## V2AlC MAX phase
WC results
remark: doubtful: it includes the strain energy of another functional's geometry
enthalpy of formation: -0.55 eV/atom
measured: formation enthalpy = -0.488 eV per atom (give or take 0.037, at 298 K, from a reaction's equilibrium temperature)

## Mo3SnTe8 (Pmm2), +2.25% shear strain between [100] and [001]
rev-vdW-DF2 results
density of states N(E) averaged over approximately E_F ± 0.4 eV: 0.388 states/eV per atom
elastic strain energy: 1.317 meV/atom
shear stress component: 0.741 GPa

## cubic BaZrO3 (Pm-3m)
PBEsol results
volume per atom: 14.6 A^3/atom
measured: volume = 14.73 Å³/atom (diffraction)

## In2GaAlSe6 (R3, #146), +1% strain applied along the [0001] axis
PBE results
volume per atom: 24.3 A^3/atom